Simulation summary

Calculations on monoclinic Ba$_3$Sc$_2$ZrS$_7$O$_2$ in C2/m with HSE06 yield a calculated bandgap energy of 0.00 eV.

With HSE06, we obtain for rhombohedral HfGeS$_2$ in R$\bar{3}$m (with the lattice vectors of HfSnS$_2$) a calculated bandgap energy of 0.00 eV.

Calculations on monoclinic Rb$_2$ZrCl$_2$Br$_4$ in C2/m (with the lattice vectors of Rb$_2$TiCl$_2$Br$_4$) with LDA yield a calculated bandgap energy of 2.71 eV.

Calculations on Ag3CuIn2 in Pm with vdW-DF3-opt1 yield a calculated bandgap energy of 0.00 eV.

Calculations on LaYCN2O2 in P3m1 with PBEsol yield a calculated bandgap energy of 3.83 eV.

With PBEsol, we obtain for AuRhTe2 in R-3m a calculated bandgap energy of 0.00 eV.

With HSE06, we obtain for tetragonal ordered Mg$_{0.2}$Cd$_{0.8}$S in I$\bar{4}$ a calculated bandgap energy of 2.57 eV.

With DD-PBE0, we obtain for KRbNaInF6 in F-43m a calculated bandgap energy of 11.28 eV.

With DD-RSH-CAM, we obtain for orthorhombic ordered BaS$_{0.2}$Se$_{0.8}$ in Immm a calculated bandgap energy of 3.46 eV.

When Cs2HfCl6 (Fm-3m) is measured, the optical gap is 5.6 eV (powder, photoluminescence excitation maximum of the intrinsic 375 nm emission). With TASK, we obtain for vacancy-ordered double perovskite cesium hexachlorohafnate a calculated bandgap energy of 5.45 eV.

With HSE06, we obtain for Ca2MgPd2 in C2/m a calculated bandgap energy of 0.00 eV.

Experiment gives unstrained SiC (4H, P63mc) a band gap of 3.26 eV (indirect). With r2SCANh, we obtain for tetragonal carborundum in P4$_2$/mnm (biaxial ε$_∥$ = -0.8%, (001) plane) a calculated bandgap energy of 3.03 eV.

Calculations on W3V in Fm-3m with HISS yield a calculated bandgap energy of 0.00 eV.

With PBE0, we obtain for K2Al2Se3S in P1 a calculated bandgap energy of 4.40 eV.

With HSE03, we obtain for rhombohedral LaInS$_2$ in R$\bar{3}$m a calculated bandgap energy of 1.99 eV.

With HSE06, we obtain for monoclinic Pd$_4$AuSn in C2 a calculated bandgap energy of 0.00 eV.